Calculated properties

We ran DFT-r2SCAN on rhombohedral ScCl3 (space group R-3) and found that its V/N is 27.2 Å3/atom. In the lab, it shows a volume of 26.11 Å³/atom (293 K, diffraction).